First-principles data

r²SCANh predicts that ordered CaGe0.9375Si0.0625N2 (I-4) has a net magnetization of 0.0 μB per atom.
HSE06 predicts that Na3Ca2BiO6 (Fddd) has a theoretical E_gap of 3.3 eV.
r²SCAN+U gives CaTi5O11 (Pnma) a K0 of 177 GPa.
HSE06 predicts that Ca3WO6 (R3) has a theoretical E_gap of 5.0 eV. Experiment gives Ca3WO6 (P21/c) a band gap of 3.6 eV (powder, diffuse reflectance).
r²SCAN+rVV10 predicts that Ag2MgSiTe4 (001) (I-42m) has an ionization energy of 5.2 eV.
PBEsol gives Zr4Ta2C5 (C2/m) an average volume per atom of 13 Å3/atom.
r²SCAN+rVV10 predicts that the (0001) surface of Y2PI2 (R-3m) has an E_vac − EF of 4.0 eV.
r²SCANh predicts that Ag3AsS4 (Pmn21) has a theoretical minimum direct band gap of 1.55 eV, a theoretical band-gap energy (incl. SOC) of 1.54 eV, a density of 4.83 g/cm^3 and a decomposition energy ΔEd (compound minus competing phases) of -7 meV atom⁻¹.
r²SCAN+rVV10 gives PdCd8Zn7Sn16Sb32 (P-4) an E_f of -0.1 eV per atom.
r2SCAN gives ScV2Al4 (I4/mmm) an E_f of -0.4 eV per atom.
r2SCAN predicts that the (10-10) surface of Ho2In (P63/mmc) has a surface energy γ of 1.1 J/m².
r²SCAN+rVV10 predicts that the (0001) surface of Ge2As2Te5 (P-3m1) has an electron affinity at the semilocal level of 4.36 eV and an ionization potential (semilocal DFT) of 4.58 eV.